r²SCAN predicts that the (11-1) surface plane of MoW2Ta (space group P1) has a specific surface energy of 3.59 J/m^2.
Measurements on TaC (Fm-3m) find a volume of 11.04 Å³/atom (diffraction). PBEsol gives rocksalt TaC a volume per atom of 10.9 Å3/atom.
r²SCAN predicts that ThSr2Ge4O12 (space group P4/nbm) has a heat of formation of -2.55 eV atom⁻¹.
r²SCAN+rVV10 predicts that ReVCr22O72 (space group Cm) has a mass density of 3.19 g/cm³, an E_compound − E_competing phases of 59 meV per atom and a cohesion energy of 4.80 eV atom⁻¹.
r²SCAN+rVV10 gives In4S3 (space group Pnnm) a mass density of 5.20 g/cm³, an E_compound − E_competing phases of 21 meV per atom and a cohesion energy of 3.40 eV atom⁻¹.
r²SCAN gives Al10Tc9Ge8 (space group I4mm) a magnetic moment of 0.00 μB/atom.
HSE06 gives KNbO3 (space group P4mm) a magnetic moment of 0.00 μB/atom.
r²SCAN gives Hf2SnGeO8 (space group I-42m) a bulk modulus K of 222 GPa.
r²SCAN gives Sc2Ba2GeO3 (space group P4/nmm) a volume per atom of 20.0 Å3/atom.
r²SCAN+rVV10 gives Mo2HgCaO8 (space group P-1) a magnetic moment of 0.00 μB/atom.
r²SCAN, from the Fermi surface gives Co2Ta3Si (space group Fd-3m) an average plasma frequency of 1.77 eV.
r²SCAN gives the (114) surface plane of Ir7Rh3Ni2W4 (space group P-4m2) (nonmagnetic calculation) a specific surface energy of 2.55 J/m^2.